First-principles data

Crystal; Symmetry; Functional; Remark; Result; experimental value
rhombohedral BiB3O6; No. 146; r2SCAN meta-GGA; without LO-TO splitting; highest zone-center phonon 1461 cm-1; BiB3O6 (C2): highest zone-centre phonon = 1484 cm⁻¹ (single crystal, 300 K, polarized infrared reflectivity)
orthorhombic ScHTeS; No. 36; HSE06+D3; -; formation energy -1.09 eV/atom; -
cubic Nb3Sb; No. 223; r2SCAN meta-GGA; -; resistivity at 300 K 75.2 μΩ cm; resistivity = 70 μΩ cm (single crystal, 295 K, spot-welded leads)
monoclinic CaIn7Sn; No. 8; r2SCAN, for the best-conducting or the mean polarisation; -; energy of the lowest plasmon for the best-conducting or the mean polarisation 11.53 eV; -